Compound & Symmetry & Case & experimental value & Theory & Computed minimum direct band gap [eV] \\
\hline
ordered LiGa$_{0.5}$Al$_{0.5}$O$_{2}$ & C222$_{1}$ & - & - & HSE06@PBE & 5.516 \\
ordered W$_{0.5}$Mo$_{0.5}$S$_{1.75}$Se$_{0.25}$ & P3m1 & -1.5% (0001) biaxial strain, out-of-plane dimension fixed & - & GFN1-xTB (tight binding) & 1.480 \\
K4P3Br3 & Cm & - & - & HSE06@PBE & 2.668 \\
BiSbSeTe$_{2}$ & - & freestanding sheet, uniaxial strain of +4.5% in the sheet plane, transverse to the shortest primitive vector, no Poisson relaxation & - & DFT-r2SCAN & 0.869 \\
La$_{2}$O$_{2}$Se & P-3m1 & +0.5% biaxial strain parallel to (10-10) & - & GW (G0W0@PBE) & 4.238 \\
ordered Mg$_{0.5}$Zn$_{0.5}$SnO$_{3}$ & R3 & - & - & GW (G0W0@PBE) & 4.007 \\
AgCsO & I4/mmm & - & - & DFT-PBEsol & 1.416 \\
rhombohedral GeSe & - & +2% (0001) biaxial strain, out-of-plane dimension fixed & unstrained GeSe (Pnma): smallest direct gap 1.15 eV (single crystal, room-temperature absorption) & GW (G0W0@PBE) & 0.314 \\
La4LuSc3O12 & P-1 & +4.5% shear strain between [010] and [100] & - & PBE0 & 6.611 \\
Bi2InSbTe6 & - & sheet, +0.5% biaxial strain in its plane & - & DFT-HSE06 & 1.251 \\
Zr$_{2}$HfGeO$_{8}$ & P-4m2 & - & - & HSE06@PBE & 2.265 \\
Li2CdSiO4 & C2221 & +1.5% uniaxial strain along [001] & - & DFT-PBEsol & 2.806 \\
YTaO4 & P21 & +0.5% biaxial strain in the (010) plane & unstrained YTaO4 (C2/c): band gap 5.0 eV (transmittance) & HSE06@PBE & 5.252 \\
AlGa$_{5}$N$_{6}$ & R3 & under uniaxial strain of +1% in the [0001] direction & - & GW (G0W0@PBEsol) & 3.465 \\
BaPbHf2O6 & Pmm2 & - & - & HSE06@PBE & 5.072 \\
ZrSnSi2O8 & Immm & -4.5% biaxial strain in the (001) plane, other dimensions held & - & HSE06@PBE & 5.550 \\